compound	system	functional	volume per atom [A^3/atom]	experiment
tetradymite (Bi₂Te₂S)	uniaxial strain ε = -1% along [11-20]	LDA	30	unstrained Bi2Te2S (R-3m): volume = 32.48 Å³/atom (diffraction)